First-principles data

In experiments on TeO2 (alpha, tetragonal paratellurite, P41212), the electronic permittivity is 5.38 (single crystal, along c, 300 K, FT-IR reflectance). r2SCAN with independent particles and HSE06's gap gives β-TeO₂ an electronic permittivity by independent particles of 4.60, a Abbe number of 18.7, a spread of the onset of absorption between polarisations of 0.42 eV and an absorption coefficient at 589 nm of 0.00 per μm. r2SCAN+rVV10 gives michenerite (BiPdTe) a volume of 24.9 Å³/atom.